D019 MoCo3, (10-10) slab, 4.4 Å thick film | r²SCAN+rVV10 (remark: doubtful) | magnetization M: 0.7 μ_B/atom
PtFe, (110) film, about 8 Å thick, with Co for the outermost Fe | WC | magnetization M: 1.4 μ_B/atom
Fe6ZnHgC2 (Fm-3m) | DFT-PBEsol | magnetization M: 0.9 μ_B/atom
NiFe (P-6m2) | DFT-PBE | magnetization M: 1.6 μ_B/atom [measured: Fe0.5Ni0.5 (alloy, Fm-3m): saturation moment per atom 1.65 μB (magnetisation)]
FeB-type MnB | vdW-DF-C09 | magnetization M: 0.8 μ_B/atom [measured: saturation moment per atom 0.96 μB (0 K)]
Co2SiGe (P4/mmm) | DFT-PBE | magnetization M: 0.3 μ_B/atom
Co2Cu (P2/m) | DFT-r2SCAN | magnetization M: 1.2 μ_B/atom
Fe2PtNi (Pmmm) | DFT-PBEsol | magnetization M: 1.6 μ_B/atom
Cs2NaFeF6 (Fm-3m) | DFT-PBE | magnetization M: 0.5 μ_B/atom
Fe4Co (I4/m), (110) slab, 8.9 Å thick film | DFT-PBEsol | magnetization M: 2.5 μ_B/atom
rutile VO2, (100) slab, 11.4 Å thick film | DFT-PBEsol | magnetization M: 0.3 μ_B/atom
TiBr3 (P-1), nanosheet, 1-layer | DFT (LDA) | magnetization M: 0.2 μ_B/atom
HfVSe4 (P2/m) | DFT-PBE | magnetization M: 0.2 μ_B/atom
CrPI (R3m) | DFT-PBE | magnetization M: 0.7 μ_B/atom
MnZn (Pm-3m), (110) slab, 6.2 Å thick film | DFT-PBEsol | magnetization M: 1.6 μ_B/atom
FeCoMnNi (P4mm), (110) slab, 6.1 Å thick film | DFT-PBE | magnetization M: 2.2 μ_B/atom
CoFe (Cmmm), (100) slab, 4.2 Å thick film | DFT-PBEsol | magnetization M: 2.3 μ_B/atom
HfFeGe (P-62m), (10-10) slab, 5.6 Å thick film | DFT (LDA) (remark: doubtful) | magnetization M: 0.4 μ_B/atom
β-FeB (Pnma) | DFT-PBE | magnetization M: 0.6 μ_B/atom [measured: saturation moment per atom 0.549 μB (powder, magnetometry)]
Fe2Co5 (C2/m) | DFT-PBE | magnetization M: 1.9 μ_B/atom
MnAs (Pnma), (100) slab, 8.1 Å thick film | DFT-PBEsol | magnetization M: 1.3 μ_B/atom
α-Fe, (111) slab, 5.6 Å thick film | DFT-PBEsol (remark: doubtful) | magnetization M: 2.6 μ_B/atom
L12 MnNi3 (Pm-3m), (111) surface, 4.0 Å film | DFT-PBEsol | magnetization M: 1.4 μ_B/atom
AuCrO2 (R-3m), (11-20) slab, 7.6 Å thick film | DFT-PBE | magnetization M: 0.8 μ_B/atom